Simulation summary

| compound | space group | system | measured | theory | remark | calculated widest gap near the Fermi level [eV] | calculated gap between filled and empty levels [eV] |
|---|---|---|---|---|---|---|---|
| CsYCdSe<sub>3</sub> | Cmcm | neutral vacancy on the Cd sublattice, 36-atom cell | CsYCdSe3 (Cmcm): optical gap 2.54 eV (for light along the 11.1 Å axis, at an unstated temperature, by optical absorption, on a single crystal) | GGA-PBEsol | doubtful: the moment doesn't fit the electron count, so bands are partly filled on this k-mesh | 2.008 | 0.000 |